Crystal, Space group, System, expt., Functional, Remark, Result
AlGa2As3, No. 9, "carbon substitutional on arsenic (CAs) (site 3 of 3), 1 in 24", -, LDA, -, calculated largest gap near E_F 0.734 eV; calculated energy gap between occupied and unoccupied states 0.000 eV
Sr2Ba2Sb2O, No. 139, -, -, HSE06, -, calculated largest gap near E_F 1.136 eV; calculated energy gap between occupied and unoccupied states 1.136 eV
CsVMo2O8, P-3, "W substituting for Mo, 1 in 6", -, HSE06, "doubtful: the cells may differ in a second way, such as a distortion that only some of them made, so their differences needn't come from the stated change", calculated largest gap near E_F 2.433 eV; calculated energy gap between occupied and unoccupied states 2.433 eV
In2Rb4S5, No. 2, "zinc substitutional on indium (ZnIn) (site 2 of 2), 1 in 8", -, r²SCAN, -, calculated largest gap near E_F 2.193 eV; calculated energy gap between occupied and unoccupied states 0.392 eV
NaSe2, No. 122, "sulfur substitutional on selenium (SSe) (4-fold site), 1 in 32", -, DD-RSH-CAM, -, calculated largest gap near E_F 2.541 eV; calculated energy gap between occupied and unoccupied states 2.541 eV
Mg2ZnSb2, P3m1, "neutral Zn vacancy, 45-atom cell", -, HSE06, -, calculated largest gap near E_F 0.294 eV; calculated energy gap between occupied and unoccupied states 0.000 eV
AlB4P3As2, No. 160, "neutral aluminum on the boron site (AlB) (site 4 of 4), 70-atom cell", -, GFN1-xTB (tight binding), -, calculated largest gap near E_F 0.548 eV; calculated energy gap between occupied and unoccupied states 0.548 eV
LiNbO3-type TiMgO3, No. 161, "iridium substitutional on magnesium (IrMg), 1 in 8", "undoped TiMgO3 (geikielite, R-3): band gap 3.7 eV", HSE06, -, calculated largest gap near E_F 2.875 eV; calculated energy gap between occupied and unoccupied states 0.000 eV; total magnetization of the cell 1 μB; max. atomic spin moment m_s 0.142 μB
Mg3Cd3S4Te2, Cm, "Zn substituting for Mg (site 1 of 3), 1 in 9", -, HSE06, -, calculated largest gap near E_F 1.589 eV; calculated energy gap between occupied and unoccupied states 1.589 eV
ordered Sn0.5Ge0.5S0.25Se1.75, No. 6, -, -, r2SCAN+rVV10, -, calculated largest gap near E_F 0.317 eV; calculated energy gap between occupied and unoccupied states 0.317 eV
YAcNa2S4, No. 10, "neutral vacancy on the actinium sublattice (VAc), 32-atom cell", -, HSE06, -, calculated largest gap near E_F 2.487 eV; calculated energy gap between occupied and unoccupied states 0.000 eV; total magnetization of the cell 3 μB; max. atomic spin moment m_s 0.492 μB
cristobalite SiO2, No. 92, "neutral vacancy on the silicon sublattice (VSi), 24-atom cell", "undoped SiO2 (quartz, P3121): band gap 9.0 eV (approximate)", HSE06, -, calculated largest gap near E_F 3.606 eV; calculated energy gap between occupied and unoccupied states 2.132 eV; total magnetization of the cell 4 μB; max. atomic spin moment m_s 0.798 μB
CdHg5STe5, Cm, "neutral Te-on-Hg antisite (site 2 of 5), 36-atom cell", -, HISS, doubtful, calculated largest gap near E_F 0.779 eV; calculated energy gap between occupied and unoccupied states 0.779 eV
Li2ZnSi, F-43m, "Na substituting for Li (next to 4 Li and 4 Si), 1 in 16", -, HSE06, -, calculated largest gap near E_F 0.556 eV; calculated energy gap between occupied and unoccupied states 0.556 eV
ZrHf2N4, No. 63, "neutral hafnium on the zirconium site (HfZr), 42-atom cell", -, HSE06, -, calculated largest gap near E_F 0.729 eV; calculated energy gap between occupied and unoccupied states 0.729 eV
SnSr2O4, No. 138, "phosphorus substitutional on tin (PSn), 1 in 4", "undoped SnSr2O4 (Cmce): optical gap 4.6 eV (roughly, at an unstated temperature, by optical absorption)", PBEsol, -, calculated largest gap near E_F 1.788 eV; calculated energy gap between occupied and unoccupied states 0.000 eV
MnLi2TeO6, No. 5, "neutral vacancy on the oxygen sublattice (VO) (site 3 of 3), 30-atom cell", -, r²SCAN, -, calculated largest gap near E_F 1.215 eV; calculated energy gap between occupied and unoccupied states 1.215 eV
ordered Cs0.4Li0.6I, No. 12, -, -, HSE12, -, calculated largest gap near E_F 5.152 eV; calculated energy gap between occupied and unoccupied states 5.152 eV
SnSrNa2Cl6, No. 146, "neutral vacancy on the chlorine sublattice (VCl) (site 1 of 2), 30-atom cell", -, HSE06, -, calculated largest gap near E_F 2.453 eV; calculated energy gap between occupied and unoccupied states 1.554 eV; total magnetization of the cell 1 μB; max. atomic spin moment m_s 0.316 μB
WZnO4, No. 13, "vanadium substitutional on zinc, 1 in 4", -, HSE06, -, calculated largest gap near E_F 2.856 eV; calculated energy gap between occupied and unoccupied states 1.248 eV; total magnetization of the cell 3 μB; max. atomic spin moment m_s 2.500 μB
In2CdO4, No. 141, "copper substitutional on cadmium (CuCd), 1 in 4", -, HSE06, -, calculated largest gap near E_F 2.403 eV; calculated energy gap between occupied and unoccupied states 2.403 eV; total magnetization of the cell 1 μB; max. atomic spin moment m_s 0.815 μB
ordered CdS0.4Se0.4Te0.2, No. 1, "neutral copper interstitial defect (Cu_i), 30-atom cell", -, HSE06, -, calculated largest gap near E_F 1.073 eV; calculated energy gap between occupied and unoccupied states 0.000 eV
AsSeCl, -, sheet, -, HSEsol, -, calculated largest gap near E_F 1.879 eV; calculated energy gap between occupied and unoccupied states 1.879 eV
low-pressure Mg3BN3, -, "chromium substitutional on magnesium (CrMg) (4-fold site), 1 in 18", -, HSE06, -, calculated largest gap near E_F 1.888 eV; calculated energy gap between occupied and unoccupied states 1.888 eV; total magnetization of the cell 4 μB; max. atomic spin moment m_s 3.139 μB